DFT results

1. monoclinic InGa2Se3 (C2/m): HSE06 calculated min. direct gap 1.38 eV
2. KCdAs (P4/nmm): r2SCAN+rVV10 electron effective mass m* 0.12 m_0
3. hexagonal Ni2SbTe2 (P6_3/mmc): r2SCAN+rVV10 largest principal value of the plasma frequency tensor 4.07 eV, largest minus smallest principal plasma frequency 1.41 eV
4. MgZn5O6 (P31m), carriers: electrons: a thermal average over PBEsol's bands (fitted to HSE06's) conduction-band conductivity mass m*_σ based on HSE06 band energies 0.287 m_0
5. portlandite (slaked lime): HSE06 calculated min. direct gap 6.13 eV
6. PbNiF8 (R-3): r2SCAN+rVV10 magnetization M 0.00 Bohr magnetons per atom
7. orthorhombic KCuP3 (Fmmm): r2SCAN+rVV10 calculated density 2.54 g/cm3, energy relative to competing phases 164 meV atom⁻¹, cohesive energy per atom 3.35 eV atom⁻¹
8. KLiSeO3 (Cc): r2SCAN magnetization M 0.00 Bohr magnetons per atom
9. orthorhombic Sr6GaGe (Amm2): anisotropic Eliashberg theory in PBEsol superconducting critical temperature T_c (anisotropic Migdal–Eliashberg) 0.2 K
10. monoclinic La5DyAl2 (P2_1/m): isotropic Eliashberg theory in r2SCAN isotropic Migdal–Eliashberg critical temperature 4.5 K
11. orthorhombic NaIn2 (Imma): isotropic Eliashberg theory in PBEsol isotropic Migdal–Eliashberg critical temperature 2.1 K
12. tetragonal LuAg2Si2 (I4/mmm): r2SCAN formation energy from the elements -0.31 eV atom⁻¹
13. TaOsPt4Si (P4/mmm): LDA TDDFT absorption depth at 30.4 nm 9.4 nm, TDDFT absorption depth at 58.4 nm 5.3 nm, TD-DFT reflectivity R at λ = 30.4 nm 2.47 %, TD-DFT reflectivity R at λ = 58.4 nm 24.3 %
14. triclinic K2(ClF4)(HF2) (P-1): HSE06 ion-clamped dielectric constant 1.89, wavenumber of the lowest optical phonon at the Γ point 47 cm-1, highest zone-centre vibrational frequency including the LO shift 1559 cm-1
15. LuNiBC (P4/nmm): r2SCAN formation energy from the elements -0.64 eV atom⁻¹
16. ZnSe6 (C2): r2SCAN+rVV10 magnetization M 0.00 Bohr magnetons per atom
17. tetragonal RbCd2As2H (I4mm): r2SCAN formation energy from the elements -0.30 eV atom⁻¹
18. BaAl2Se4 (Cccm): r2SCAN volume 29.3 Å^3/atom
19. orthorhombic K2CuP (Cmcm): PBEsol, Reuss's bound at 300 K Reuss lower bound on the bulk modulus at T = 300 K from GGA-PBEsol 22.1 GPa
20. ilmenite cadmium metastannate: r2SCAN+rVV10 calculated Kane energy at the minimum direct band gap 0.00 eV, calculated absorption onset relative to the band gap 0.55 eV
21. rhombohedral AlGeTe (R-3m): HSE06 calculated band-gap energy 1.28 eV
22. orthorhombic P4S (Amm2): r2SCAN (remark: without LO-TO splitting) highest optical phonon frequency at Γ 480 cm-1
23. Li2PtGa (F-43m): r2SCAN v_F (rms) 9.56 10⁵ m/s
24. orthorhombic Ti2Se2S (Immm): PBEsol magnetization M 0.00 Bohr magnetons per atom
25. orthorhombic TmZn2 (Imma): PBEsol, at 300 K with vibrations vibrationally corrected PBEsol equilibrium volume at 300 K 18.65 Å^3/atom [measured: volume 19.50 Å³/atom (diffraction)]
26. trigonal K4H (P-3m1): r2SCAN+rVV10 volume 50.7 Å^3/atom
27. elpasolite K2LiAlH6: G0W0 with spin-orbit coupling calculated band-gap energy 5.16 eV
28. orthorhombic ScAlGe (Cmcm): PBEsol ρ_max/ρ_min over crystal directions 1.75, e-ph-limited resistivity at 300 K, minimised over current direction 16.81 μΩ·cm, ρ(300 K) for 8 nm × 8 nm wire 32.5 μΩ·cm, Drude scattering time τ at 300 K 15.0 fs, unscreened plasma energy ħω_p calculated with the PBEsol functional 3.92 eV, phonon-limited electrical resistivity at 77 K from the Ziman formula 2.55 μΩ·cm
29. Nd3NbO7 (Cmc21): r2SCAN (remark: 4f moments left out) magnetization M 0.00 Bohr magnetons per atom
30. monoclinic SrB6O10 (strontium hexaborate) (Cm): r2SCAN+rVV10 formation energy from the elements -2.68 eV atom⁻¹
31. wolframite-type magnesium tungsten oxide: the Bethe-Salpeter equation (on r2SCAN's bands) Bethe-Salpeter binding energy E_b of the first singlet exciton 1.190 eV, energy of the first bright exciton relative to the lowest singlet exciton 136 meV, first bright exciton's total oscillator strength 1.34 per nm³, first bright exciton's oscillator strength in its most strongly absorbed polarisation 4.0 per nm³, singlet–triplet exchange splitting of the lowest exciton 280.8 meV
32. Li2CoRhS4 (P2/m): r2SCAN calculated density 4.21 g/cm3, energy relative to competing phases 5 meV atom⁻¹, cohesive energy per atom 4.07 eV atom⁻¹